First-principles data

At the PET-OMat-S (machine-learned potential) level, Na<sub>2</sub>TaNbO<sub>6</sub> in R3 (+1.5% biaxial strain in (0001), no Poisson relaxation) shows an elastic strain energy of 5.309 meV per atom and a mean biaxial stress (tension positive) of 4.079 GPa.
At the GGA-PBE level, RuCoIrSi<sub>6</sub> in I4mm shows an electronic density of states near the Fermi level (within about 0.2 eV) of 0.435 states/eV per atom.
At the PBE+D3(BJ) level, FeTaP2I2 in P-6m2 (+0.8% biaxial strain in the (0001) plane) shows a magnetization M of 0.23 μB per atom.
At the GGA-PBEsol level, InScAlN<sub>3</sub> in P3m1 shows a calculated density of 4.762 g cm⁻³, an average nearest-neighbor distance ⟨d<sub>NN</sub>⟩ of 1.999 angstrom, a lattice parameter a of 3.393 angstrom, a lattice parameter c of 16.01 angstrom and a mean Sc-site bond distance (CN = 4) of 2.064 angstrom.
At the GGA-PBEsol level, IrNiCuAl<sub>3</sub> in Cmcm shows a lowest q = 0 optical phonon frequency ν<sub>opt</sub> (minus sign if imaginary) of -86.16 cm-1.
At the SCAN level, K<sub>2</sub>TaNbO<sub>6</sub> in Pmm2 (remark: doubtful: it includes the strain energy of another functional's geometry) shows an E<sub>form</sub> of -2.90 eV atom⁻¹.
According to GGA-PBEsol, YCu2InO4 in C2/m (on the lattice of ScCu2InO4) has an average nearest-neighbor distance ⟨d<sub>NN</sub>⟩ of 1.879 angstrom and a mean Y-site bond distance (CN = 6) of 2.200 angstrom.
According to r2SCAN meta-GGA, AlZrCN in P4/mmm has an atomic volume of 11.2 Å3/atom.
At the r2SCAN meta-GGA level, CoNi<sub>3</sub>Si<sub>8</sub> in Pm-3m shows an atomic volume of 12.8 Å3/atom.
At the GW (G0W0@LDA) level, w-AlN shows a calculated band gap of 5.69 eV. In experiments on it, the band gap is 6.2 eV (2H, direct).
According to GGA-PBEsol, HgAs<sub>2</sub>O<sub>6</sub> in P-31m has a lattice parameter a of 4.907 angstrom, a lattice parameter c of 5.009 angstrom, a calculated density of 7.097 g cm⁻³, an average nearest-neighbor distance ⟨d<sub>NN</sub>⟩ of 1.911 angstrom, a shortest As–X distance (X in the first shell) of 1.853 angstrom and a longest center-to-vertex distance in the As coordination polyhedron of 1.853 angstrom. Experiment gives it a = 4.84, c = 4.98 Å (PbSb2O6 type).
According to GGA-PBE, Ba<sub>2</sub>PbSnO<sub>6</sub> in P4/mmm (remark: doubtful) has an electronic density of states near the Fermi level (within about 0.2 eV) of 0.107 states/eV per atom.
At the DFT-LDA level, Ta<sub>2</sub>N<sub>2</sub>PCl in Pc (remark: doubtful: it includes the strain energy of another functional's geometry) shows an E<sub>form</sub> of -0.99 eV atom⁻¹.
At the PET-MAD-S 1.6 (machine-learned potential) level, In<sub>4</sub>P<sub>3</sub>As in Pmm2 (remark: without LO-TO splitting) shows a highest optical phonon frequency at Γ of 326 cm-1.
According to DFT-LDA, Co3NiSi8 in Cmmm (-0.5% biaxial strain in the (001) plane) has an atomic volume of 12.3 Å3/atom.
According to HSE06@PBE, HgBr in I4/mmm (-1.6% [100] uniaxial strain) has a calculated direct gap E<sub>g</sub>,dir of 3.348 eV.
According to GGA-PBE, Cs2ZnBr4 in Pnma (+0.5% uniaxial strain along [010]) has an atomic volume of 41.4 Å3/atom. Experiment gives unstrained Cs2ZnBr4 (Pnma) a volume of 38.24 Å³/atom (diffraction).
At the GGA-PBE level, FeCoZnSi in F-43m (at 6 GPa) shows a total density of states (TDOS) at E<sub>F</sub> of 1.235 states/eV per atom, a mean carrier speed at the Fermi energy of 2.149 10⁵ m/s, a spin polarization near the Fermi level of -68.97 % and a maximum local spin moment of 2.342 Bohr magnetons.
At the PET-OMat-S (machine-learned potential) level, Co<sub>2</sub>PtNiGe<sub>8</sub> in C2/m (biaxially strained by -0.8% in the (001) plane) shows an elastic strain energy of 0.751 meV per atom and a mean biaxial stress (tension positive) of -0.941 GPa.
At the GFN1-xTB (tight binding) level, NbMo<sub>3</sub>S<sub>7</sub>Se in Pm (+3% biaxial strain in (001), no Poisson relaxation) (remark: doubtful: it relaxed to a cell whose proportions differ from the given one's by over 8%) shows an electronic density of states near the Fermi level (within about 0.4 eV) of 0.456 states/eV per atom, an elastic strain energy of 16.50 meV per atom and a mean biaxial stress (tension positive) of 4.588 GPa.
At the GW (G0W0@PBE) level, LaYAl<sub>2</sub>O<sub>6</sub> in R32 (biaxially strained by +2.4% in the (0001) plane) shows a calculated band gap of 6.71 eV.
According to rev-vdW-DF2, Zr<sub>2</sub>Si<sub>3</sub>C<sub>4</sub>Ge in R3m has an E<sub>form</sub> of -0.06 eV atom⁻¹.
At the GGA-PBEsol level, SbAlPAs in Pmm2 shows an atomic volume of 21.2 Å3/atom.
According to GGA-PBE, ReTe<sub>2</sub> in Pa-3 (+1.6% biaxial strain in (110), no Poisson relaxation) has an average nearest-neighbor distance ⟨d<sub>NN</sub>⟩ of 2.730 angstrom, a shortest Te–X distance (X in the first shell) of 2.721 angstrom and a longest center-to-vertex distance in the Te coordination polyhedron of 3.054 angstrom.